According to DFT (r2SCAN), Ca2N (Fd-3m) has an average volume per atom of 23.0 Å3/atom. When Ca2N (R-3m) is measured, the volume is 24.02 Å³/atom (298 K, diffraction).
At the DFT (r2SCAN) level, Pd2GaTe (P21/c) shows an average volume per atom of 19.0 Å3/atom.
According to DFT (r2SCAN), Ti2MnIr2PdAl2 (P-4m2, #115) has an average volume per atom of 13.9 Å3/atom.
According to r2SCAN+rVV10, ZrH2Cl6 (C2/c, #15) has an average volume per atom of 23.2 Å3/atom.